{"compound": "SrGa2Ge2O8", "space_group": "P21/c", "method": "r2SCAN meta-GGA", "ρ [g cm⁻³]": 4.33, "formation energy with respect to competing phases [meV atom⁻¹]": -13, "cohesive energy of the solid [eV per atom]": 5.13}
{"compound": "Li2SrMg2Si2", "space_group": "R-3m", "method": "r2SCAN meta-GGA", "average volume per atom [Å³ per atom]": 21}
{"compound": "Se2Cl2 (diselenium dichloride)", "space_group": "Pcca", "method": "PET-MAD, harmonic (on a structure that the potential relaxed and DFT didn't)", "lowest Γ-point optical phonon frequency from a machine-learned potential (negative if imaginary) [cm⁻¹]": 17, "MLIP highest zone-center phonon frequency without the non-analytical correction [cm⁻¹]": 361, "lowest phonon frequency at cell-doubling wavevectors from a machine-learning potential (negative if imaginary) [cm⁻¹]": 13, "most negative phonon frequency (MLIP, 0 if no imaginary modes) [cm⁻¹]": 0, "MLIP maximum phonon frequency [cm⁻¹]": 364, "average vibrational frequency calculated with a machine-learned force field [cm⁻¹]": 133}
{"compound": "La2ZnNiO6", "space_group": "R-3", "method": "evGW0", "computed VBM–CBM gap [eV]": 2.5}
{"compound": "PbThSe", "space_group": "P4/nmm", "method": "PBEsol with the coupling to phonons", "electronic specific heat coefficient γ [mJ/(mol K²)]": 3.09}
{"compound": "BaIr2P2", "space_group": "I4/mmm", "method": "optB86b-vdW", "formation energy per atom [eV per atom]": -0.9}
{"compound": "LiSnSb2", "space_group": "P4/mmm", "method": "r2SCAN+rVV10, from the optical spectrum", "intraband plasma frequency [eV]": 8.72}
{"compound": "C15b ZrCu5", "method": "anisotropic Eliashberg theory in PBEsol", "anisotropic Eliashberg Tc [K]": 1.1}
{"compound": "YZn3N3", "space_group": "P6_3/mmc", "method": "r2SCAN meta-GGA", "formation energy per atom [eV per atom]": -0.6}
{"compound": "Cd2B5O9I·H2O", "space_group": "P1", "system": "wavelength: 1064", "method": "at 1064 nm, r2SCAN carried to HSE06's gap by Miller's rule", "maximum phase-matched d_eff at 1064 nm [pm/V]": 2.32, "nonlinear optical figure of merit d²/n³ for phase matching at 1064 nm [pm²/V²]": 0.92, "powder SHG coefficient at 1064 nm [pm/V]": 2.18, "maximum SHG coefficient d for parallel pump and harmonic polarizations at 1064 nm [pm/V]": 3.49}
{"compound": "Bi(C2O4)F", "space_group": "C2/m", "method": "r2SCAN meta-GGA", "εs": 12}
{"compound": "SbAsTe3", "space_group": "P3m1", "method": "HSE06 hybrid DFT", "computed VBM–CBM gap [eV]": 0.5}
{"compound": "CsSb2I5Cl2", "space_group": "Fmm2", "method": "r2SCAN+rVV10", "average volume per atom [Å³ per atom]": 41}
{"compound": "Na2RuONCl5", "space_group": "Pmn2_1", "method": "r2SCANh", "formation energy per atom [eV per atom]": -1.2}
{"compound": "B-type yttrium oxide", "expt.": "density 5.41 g/cm³ (monoclinic, theoretical (X-ray) density); Y2O3 (Ia-3): cohesive energy 7.21 eV per atom (with the zero-point motion left in, extrapolated to 0 K, from enthalpies of formation and atomisation)", "method": "r2SCAN meta-GGA", "ρ [g cm⁻³]": 5.45, "formation energy with respect to competing phases [meV atom⁻¹]": 34, "cohesive energy of the solid [eV per atom]": 7.19}
{"compound": "TiNi2ZnAl4", "space_group": "I4/mmm", "method": "r2SCAN meta-GGA", "ρ(300 K) [μΩ cm]": 18}
{"compound": "Cs2As3", "space_group": "Fmmm", "method": "r2SCAN+rVV10 with independent particles and HSE06's gap", "ion-clamped dielectric constant within the independent-particle approximation (IPA)": 7.11, "variation of the optical absorption onset with polarisation [eV]": 0.25, "photovoltaic efficiency limit for an absorber thickness of 500 nm [%]": 20.3, "absorption coefficient at 589 nm [per μm]": 26.45}
{"compound": "Sc3AlBr3", "space_group": "Pm-3m", "method": "r2SCAN meta-GGA", "line resistivity at 8 nm linewidth and 300 K (square cross-section, r2SCAN) [μΩ cm]": 74.8}
{"compound": "NaZnSb (sodium zinc antimonide)", "space_group": "P4/nmm", "method": "r2SCAN meta-GGA", "total magnetic moment per atom [μB per atom]": 0.0}
{"compound": "ordered CsBr2.5Cl0.5", "space_group": "P2_1/m", "method": "HSE06 hybrid DFT", "computed minimum direct energy gap [eV]": 3.45}
{"compound": "TaVTc2", "space_group": "Fm-3m", "method": "r2SCAN meta-GGA", "formation energy per atom [eV per atom]": -0.5}
{"compound": "Pb2HgI6", "space_group": "P-1", "method": "r2SCAN+rVV10", "average volume per atom [Å³ per atom]": 42}
{"compound": "NdCuOTe", "space_group": "P4/nmm", "method": "DFT (PBE)", "formation energy per atom [eV per atom]": -1.8}
{"compound": "Na3AsS4 (sodium thioarsenate)", "space_group": "P6_3mc", "method": "r2SCAN meta-GGA", "computed VBM–CBM gap [eV]": 2.1}
{"compound": "SnCl2F2", "space_group": "Cmce", "method": "r2SCAN+rVV10", "formation energy per atom [eV per atom]": -2.0}
{"compound": "NaMo6Se8", "space_group": "R-3", "expt.": "volume 20.66 Å³/atom (300 K, diffraction)", "method": "r2SCAN meta-GGA", "average volume per atom [Å³ per atom]": 21}
{"compound": "ZrZnInAl", "space_group": "Pmmm", "method": "r2SCAN meta-GGA", "total magnetic moment per atom [μB per atom]": 0.0}
{"compound": "Lu2UO6", "space_group": "Immm", "method": "r2SCAN meta-GGA", "formation energy per atom [eV per atom]": -3.7}
{"compound": "Rb2NbO3(OH)", "space_group": "P1", "method": "r2SCAN meta-GGA", "formation energy per atom [eV per atom]": -2.2}
{"compound": "MgTaN2", "space_group": "P63/mmc", "method": "a learned potential, on a structure that the potential relaxed and DFT didn't", "MLIP-relaxed volume (no DFT relaxation) [Å³ per atom]": 10.26, "E_f (MLIP energy and geometry, not DFT-relaxed) [eV per atom]": -1.219, "energy relative to competing phases from a machine-learning potential, on a geometry optimized with the potential but not with DFT [meV atom⁻¹]": 65}
{"compound": "LiZrRuGe", "space_group": "F-43m", "method": "anisotropic Eliashberg theory in PBEsol", "anisotropic Eliashberg Tc [K]": 10.7}
{"compound": "Ti3SnC", "space_group": "Pm-3m", "method": "r2SCAN meta-GGA", "formation energy per atom [eV per atom]": -0.6}